{"formula": "orthorhombic CaCl₂", "sg": "Pnnm", "xc": "HSE06@PBE", "calculated band gap Eg [eV]": 7.2, "observed": "band gap = 10.5 eV (single crystal, XPS and quantum yield)"}
{"formula": "cubic LuNi₂Sn", "sg": "Fm-3m", "case": "constrained to the LiNi₂Sn lattice", "xc": "vdW-DF-cx", "magnetic moment per atom [Bohr magnetons per atom]": 0.0}
{"formula": "tetragonal CaPd₂As₂", "sg": "I4/mmm", "xc": "PBEsol", "enthalpy of formation [eV atom⁻¹]": -0.8}
{"formula": "rock-salt PbSe", "sg": "Fm-3m", "xc": "PBE", "mean atomic volume [A^3/atom]": 30, "observed": "volume = 28.45 Å³/atom (120 K, diffraction)"}
{"formula": "rhombohedral Ba₂SrAl₃Ge₃H₃", "sg": "R3", "xc": "PBEsol", "mean atomic volume [A^3/atom]": 20}
{"formula": "rhombohedral GaBAs₂", "sg": "R3m", "case": "-1.5% strain applied along the [0001] axis", "xc": "PBEsol", "remark": "doubtful", "average lattice thermal conductivity at room temperature [W/m·K]": 42.04, "κL perpendicular to c at room temperature [W/m·K]": 44.44, "lattice thermal conductivity in the c direction at room temperature [W/m·K]": 37.25, "average κL at room temperature (isotopically pure) [W/m·K]": 43.21}
{"formula": "monoclinic ordered CdTe₀.₅S₀.₅", "sg": "Cm", "xc": "PBEsol", "aggregate compressional wave velocity VP [km/s]": 3.522, "isotropic aggregate VS [km/s]": 1.619, "Debye temperature ΘD from the average sound velocity [K]": 176.4}
{"formula": "hexagonal ScLiGe", "sg": "P6₃mc", "xc": "LDA", "density of states within about 0.2 eV of the Fermi energy [states/eV per atom]": 0.241}
{"formula": "tetragonal Al₃P₂As", "sg": "I-4m2", "xc": "PBEsol+D3(BJ)", "mean atomic volume [A^3/atom]": 21}
{"formula": "cubic BAs", "case": "+0.8% equibiaxial strain in (111)", "xc": "PBE0", "calculated band gap Eg [eV]": 2.5, "observed": "unstrained BAs (cubic (zinc blende), F-43m): band gap = 1.82 eV (single crystal, 300 K, UV-visible absorption)"}
{"formula": "trigonal RuIrAgCu", "sg": "P3m1", "xc": "PET-MAD-S 1.6 (machine-learned potential)", "mean atomic volume [A^3/atom]": 14}
{"formula": "tetragonal ZrNbC₂", "sg": "P4/mmm", "xc": "PET-OMAD-S (machine-learned potential)", "isotropic shear modulus μ (Hill approximation) [GPa]": 154.3, "modulus of elasticity (Hill average) [GPa]": 383.4, "maximum zone-centre vibrational frequency of the computational cell [cm^-1]": 608.8, "alloy formation enthalpy from the Fm-3m parent compounds ZrC and NbC [meV per atom]": -27.92, "Poisson's ratio (Voigt–Reuss–Hill average)": 0.242, "aggregate compressional wave velocity VP [km/s]": 7.870, "observed": "Zr0.5Nb0.5C (alloy, Fm-3m): Young's modulus = 451 GPa (before irradiation)"}